compound, symmetry, case, theory, remark, result, measured
FeB, No. 62, "(001) slab, 5.9 Å film", MS2, doubtful: it includes the strain energy of another functional's geometry, surface energy γ 2.70 J m⁻², -
MgZn3S2Se2, P3m1, "(11-20) surface, 10.0 Å film", DFT-HSE06, -, calculated electronic band gap 3.21 eV, -
Fe₃Sn, -, "(0001)-cut slab, about 8 Å thick, with Re for the outermost Sn", DFT-r2SCAN, doubtful, N(E) within ~0.2 eV of E_F 1.030 states/eV per atom; spin polarisation near the Fermi level -23.40 %; maximum atom-resolved spin moment 2.727 Bohr magnetons, -
ZB InP, -, -, PBE+D4, -, atomic volume 25.5 Å³/atom, volume 25.41 Å³/atom (diffraction)
L12 Fe₃Ge, -, "(111) slab, 6.2 Å film", DFT (LDA), -, maximum atom-resolved spin moment 2.421 Bohr magnetons, -
CaCoNiP₂, No. 119, "(100) slab, 5.7 Å film", DFT-PBEsol, -, average nearest-neighbour interatomic distance 2.312 angstrom; extent of the slab's atomic coordinates along the surface normal 4.101 angstrom; closest atom–atom distance 2.137 angstrom, -
Sn₂Ge₂TeSe₃, No. 8, -, PET-OMat-S (machine-learned potential), -, bulk modulus B 30 GPa, -
La₆GaAs, No. 123, -, DFT-PBE, -, N(E) within ~0.4 eV of E_F 1.193 states/eV per atom, -
MgZnO₂, No. 8, -, DFT-PBE, -, average distance from Zn to its 4 nearest neighbors 2.010 angstrom; average distance from Mg to its 4 nearest neighbors 1.987 angstrom, -
Li₂VAlO₄, No. 59, "(100) slab, 6.1 Å film", DFT-PBEsol, -, average nearest-neighbour interatomic distance 1.842 angstrom; extent of the slab's atomic coordinates along the surface normal 4.338 angstrom; closest atom–atom distance 1.756 angstrom, -
AgCoAl, I4mm, "neutral Co vacancy, 27-atom cell, from the pure elements", DFT-PBEsol, -, ΔE_f 0.43 eV, -
KRbSn₂O₃, No. 166, -, SevenNet-0+D3(BJ) (machine-learned potential), -, Hill-averaged shear modulus G_H 16.24 GPa; Young's modulus E in the Hill approximation 39.34 GPa; second-order elastic constant C11 68.26 GPa; second-order elastic constant C12 20.62 GPa; second-order elastic constant C13 2.38 GPa; second-order elastic constant C33 34.76 GPa, -
NbRu2Al, Fm-3m, "(110) surface, 8.7 Å film", DFT-PBEsol, -, N(E) within ~0.2 eV of E_F 0.587 states/eV per atom, -
CrPd₃Co₂O₆, No. 12, -, SevenNet-0 (machine-learned potential), -, atomic volume 12.0 Å³/atom, -
Ru₂GeSi, No. 4, -, DFT-PBE, doubtful: the gap is so narrow that the bands may be crossed or inverted, calculated electronic band gap 0.13 eV, "RuSi0.5Ge0.5 (alloy, P213): band gap 0.2 eV (electrical transport)"
Mo₂V₂Se₃Te₅, No. 6, -, RPBE, doubtful: it includes the strain energy of another functional's geometry, E_f -0.30 eV atom⁻¹, -